smithsonite (ZnCO3) in R-3c
functional: r2SCANh
bulk modulus: 139 GPa
lab value: bulk modulus 124 GPa

Li2MoO6Te in P2_1/c, #14
functional: revPBE+D3
V/N: 12.0 Å³/atom
lab value: volume 12.17 Å³/atom (293 K, diffraction)

potassium disilicate in Cc, #9
functional: r2SCANh
a: 16.434 Å
b: 11.242 Å
c-axis length: 9.946 Å
beta: 116.24 deg

Cu3Mg(OH)6Cl2 in P-3m1
functional: LAK
formation energy: -1.30 eV per atom

AlB2-type hafnium diboride
functional: LAK
V/N: 10.1 Å³/atom
lab value: volume 9.90 Å³/atom (diffraction)

langasite-type STGS
functional: revPBE
ε(0): 15.5
lab value: static permittivity 17.9 (Ca3Ga2Ge4O14 type, single crystal, along c)

zirconium germanate in I4_1/a, #88
functional: vdW-DF3-opt2
a: 4.887 Å
c-axis length: 10.598 Å
lab value: a = 4.866, c = 10.55 Å (diffraction)

silver orthoperiodate in R-3c, #167
functional: HSE06
formation energy: -0.14 eV per atom

B1 cesium hydride
functional: HSE06
a: 6.401 Å
lab value: a = 6.39 Å (powder, 300 K)

antifluorite diberyllium boride
functional: optB88-vdW
C33: 262 GPa
C44: 138 GPa
C66: 138 GPa

intermetallic Sc5Sn3 in P6_3/mcm, #193
functional: vdW-DF3-opt2
V/N: 22.9 Å³/atom
lab value: volume 22.85 Å³/atom (diffraction)

CuSr2O2Br2 in I4/mmm, #139
functional: PBEsol
formation energy: -1.99 eV per atom